In the lab, Mg0.5Zn0.5O (alloy) shows a band gap of 4.5 eV (film). According to HSE06@PBE, MgZnO2 (P3m1) (-1.5% biaxial strain in the (0001) plane) has a computed band-gap energy of 3.60 eV.
According to GGA-PBEsol, NbW$_{2}$ (No. 139) has a length of lattice vector a of 3.184 angstrom, a lattice constant c of 9.589 angstrom, a density of 15.73 g/cm^3 and an avg. NN distance r$_{NN}$ of 2.744 angstrom.
At the GGA-PBE level, Hf$_{2}$CN (No. 166) shows a density of states within about 0.2 eV of the Fermi energy of 0.228 states/eV per atom and a ⟨v$_{F}$⟩ of 8.951 10⁵ m/s.
At the rev-vdW-DF2 level, GeSi$_{3}$C$_{3}$Sn (No. 156) (under 1.5 GPa) shows a length of lattice vector a of 3.082 angstrom, a lattice constant c of 13.61 angstrom, a density of 4.625 g/cm^3, an avg. NN distance r$_{NN}$ of 2.004 angstrom, a shortest center-to-vertex distance in the Ge coordination polyhedron of 2.487 angstrom and a distance from Ge to its farthest first-shell neighbor of 2.487 angstrom.
At the GGA-PBE level, MgSi$_{2}$ (No. 164) shows a density of states within about 0.2 eV of the Fermi energy of 0.198 states/eV per atom and a ⟨v$_{F}$⟩ of 8.744 10⁵ m/s.
According to GFN1-xTB (tight binding), ordered InP$_{0.4}$As$_{0.6}$ (No. 44) has a volume of 27.4 Å³/atom.
According to GGA-PBE, PbAl$_{2}$TiO$_{6}$ (No. 164) has a formation energy of -2.36 eV/atom.
According to revTPSS, ScBN$_{2}$ (No. 156) has a computed lowest direct bandgap of 2.012 eV.
At the r2SCAN+D3(BJ) level, gamma-GaSe (R3m) (+2.4% biaxial strain in the (0001) plane) (remark: doubtful) shows a strain perpendicular to the (0001) plane of -1.762 %.
Experimentally, unstrained Cs3Sb2I9 (layered polymorph, P-3m1) has a highest zone-centre phonon of 166.3 cm⁻¹ (powder, 300 K, Raman spectroscopy). At the GGA-PBE level, layered Cs$_{3}$Sb$_{2}$I$_{9}$ (ε$_{biax}$ = +2.4% in the (0001) plane) (remark: without LO-TO splitting) shows an ω$_{max}$(Γ) of 156 cm^-1.
At the GGA-PBEsol level, GeSc$_{2}$S$_{4}$ (No. 119) (remark: doubtful: the gap is so narrow that the bands may be inverted) shows an effective mass of electrons of 0.43 m₀.
At the GGA-PBE level, FeIr3 (Pm-3m) (remark: not the ground state) shows a magnetization M of 0.79 μB per atom.
At the MACE-MPA-0 (machine-learned potential) level, GeHf$_{2}$O$_{6}$ (No. 5) shows a lowest Γ-point phonon frequency excluding acoustic modes (imaginary reported as negative) of 82.40 cm^-1.
According to MS2, ZrTi$_{2}$N$_{3}$ (No. 139) (-4.5% [100] uniaxial strain, lateral dimensions fixed) has a density of states within about 0.2 eV of the Fermi energy of 0.354 states/eV per atom.
According to r2SCAN+D4, CuHFCl (No. 160) ((0001) in-plane biaxial strain of +2%, no out-of-plane cell relaxation) has an effective mass of electrons of 0.39 m₀.
According to GGA-PBE, ScCr$_{5}$Sn$_{2}$C$_{2}$ (No. 139) has a density of 6.878 g/cm^3, an avg. NN distance r$_{NN}$ of 2.195 angstrom, a length of lattice vector a of 5.693 angstrom, a lattice constant c of 8.439 angstrom and an average nearest-neighbor distance at the 2-coordinate Cr site of 2.011 angstrom.
According to GGA-PBEsol, In2Ga5As2Sb5 (Cm) has a formation energy of -0.12 eV/atom.
In experiments on Ca4Sb2O (I4/mmm), a = 4.677, c = 16.342 Å (diffraction). At the GGA-PBEsol level, anti-Ruddlesden-Popper Ca$_{4}$Sb$_{2}$O (No. 139) shows a density of 3.998 g/cm^3, an avg. NN distance r$_{NN}$ of 2.658 angstrom, a length of lattice vector a of 4.649 angstrom, a lattice constant c of 16.14 angstrom and an average distance from the Ca site to the atoms in its nearest-neighbour shell of 2.436 angstrom.
At the PET-OMat-S (machine-learned potential) level, PtFeNi6 (Fm-3m) shows a compression modulus of 185 GPa.
According to GGA-PBEsol, YGa$_{2}$N$_{3}$ (No. 8) (under 7.5 GPa) has a length of lattice vector a of 11.94 angstrom, a cell length b of 3.338 angstrom, a lattice constant c of 7.929 angstrom, a density of 5.889 g/cm^3, an avg. NN distance r$_{NN}$ of 1.960 angstrom and a shortest center-to-vertex distance in the Ga coordination polyhedron of 1.880 angstrom.
At the WC level, Cs$_{2}$InBiF$_{6}$ (No. 225) shows a computed band-gap energy of 1.90 eV.
According to GGA-PBEsol, MnZnO2 (Cm) has an average nearest-neighbor distance at the 4-coordinate Mn site of 2.007 angstrom.
According to GGA-PBE, NaCa (No. 123) (remark: doubtful) has a ⟨v$_{F}$⟩ of 5.535 10⁵ m/s.
According to PET-OMAD-S (machine-learned potential), LaPtZnGa (No. 160) has a formation energy of -0.74 eV/atom.